With r²SCAN, we obtain for VNi5Ga4 (P4/mmm) an interband ε2 (0.5 eV) of 77, an interband ε2 (0.75 eV) of 33, an interband ε2 (1 eV) of 22, an interband ε2 (1.25 eV) of 16, an interband ε2 (1.5 eV) of 14 and an interband ε2 (2 eV) of 14.

Calculations on rhombohedral K3 La3 S8 U1 (R$\bar{3}$m) with r2SCAN+rVV10 yield a sizes of spin moments (with spin-orbit coupling, U) of 1.75 μB and a net spin moment (with spin-orbit coupling) of 1.88 μB per formula unit.

With r²SCAN, we obtain for Fe2NiAl (P4/mmm) a colour CIELAB (L*) of 78, a colour CIELAB (a*) of 4, a colour CIELAB (b*) of -2 and a colour CIELAB (C*) of 4.

With r²SCAN, we obtain for Y2Co3Ni (R-3m) a plasma frequency of 2.86 eV, a rms Fermi velocity of 4.10 ×10⁵ m/s, a resistivity times mean free path of 26.3 ×10⁻¹⁶ Ω m², a lowest plasma frequency of 2.52 eV, a highest plasma frequency of 3.01 eV and a resistivity times mean free path along best axis of 22.7 ×10⁻¹⁶ Ω m².

Calculations on monoclinic Ag2 F8 In1 Ni1 (P2/m) with HSE06 yield a theoretical band gap of 0.33 eV.

Calculations on hexagonal Ga2 Hf6 Ru1 (P$\bar{6}$2m) with r²SCAN yield a states at the Fermi level of 0.92 per eV per atom.

With r²SCAN, we obtain for tetragonal Ga2 Sc1 Ti1 (P4/mmm) a field gradient Vzz (Sc) of 0.31 ×10²¹ V/m², a field gradient's asymmetry (Sc) of 0.00, a quadrupole coupling size (Sc) of 1.63 MHz, a highest NQR line (Sc) of 0.350 MHz, a field gradient Vzz (Ti) of -0.34 ×10²¹ V/m² and a field gradient's asymmetry (Ti) of 0.00.

With r2SCAN+rVV10, we obtain for tetragonal Bi1 Sn2 Y1 (P4/mmm) a formation energy of -0.41 eV/atom.

With r2SCAN+U, we obtain for triclinic Co1 O8 P2 Ti1 (P$\bar{1}$) an electrons per atom (filled shells, Co 3d) of 7.1, a band centre from the valence band top (filled shells, Co 3d) of -2.27 eV, an electrons per atom (filled shells, Ti 3d) of 1.9, a band centre from the valence band top (filled shells, Ti 3d) of -4.31 eV, an electrons per atom (filled shells, P 3p) of 1.0 and a band centre from the valence band top (filled shells, P 3p) of -5.85 eV.

Calculations on tetragonal In3 Mg1 Sn4 (P4/mmm) with r²SCAN yield an electrons per atom (filled shells, In 5s) of 1.4, a band centre from the Fermi level (filled shells, In 5s) of -4.32 eV, an electrons per atom (filled shells, In 5p) of 1.6, a band centre from the Fermi level (filled shells, In 5p) of -4.22 eV, an electrons per atom (filled shells, Sn 5s) of 1.6 and a band centre from the Fermi level (filled shells, Sn 5s) of -6.63 eV.

With r²SCAN, we obtain for Zr2GaN (P63/mmc) an interband ε2 (3 eV) of 13 and an interband ε2 (5 eV) of 6.7.

Calculations on tetragonal Co1 In5 Yb1 (P4/mmm) with r²SCAN yield a reflectance (450 nm) of 64 %, a reflectance (550 nm) of 67 %, a reflectance (633 nm) of 66 % and a reflectance (650 nm) of 66 %.

With r2SCAN+rVV10, we obtain for C24H16HgMn2N4S6Sb2 (P-1) a mean Bader charge (S) of -0.93 e.

With r²SCAN, we obtain for tetragonal Cu2 Pd5 Sn1 (I4/mmm) a reflectance (450 nm) of 51 %, a reflectance (550 nm) of 59 %, a reflectance (633 nm) of 62 % and a reflectance (650 nm) of 63 %.

Calculations on cubic mercury sulfide (I$\bar{4}$3m) with r2SCAN+rVV10 shifted to the HSE06 gap yield a refractive index at long wavelengths of 2.55, an electronic permittivity of 6.51, a refractive index at 589 nm of 2.65, an onset of direct absorption at 1 per μm of 1.19 eV, a theoretical onset above band gap of 0.11 eV and an onset of direct absorption at 10 per μm of 2.22 eV. In experiments on HgS (cinnabar, P3121), the refractive index is 2.854 (at 589 nm). In experiments on HgS (β, cubic, F-43m), the electronic permittivity is 11.3.

With r²SCAN, we obtain for cubic Bi1 Zr1 (P2$_{1}$3) a volume of 24.6 Å³/atom. Measurements on Bi1 Zr1 (Cmcm) find a volume of 24.80 Å³/atom (293 K, diffraction).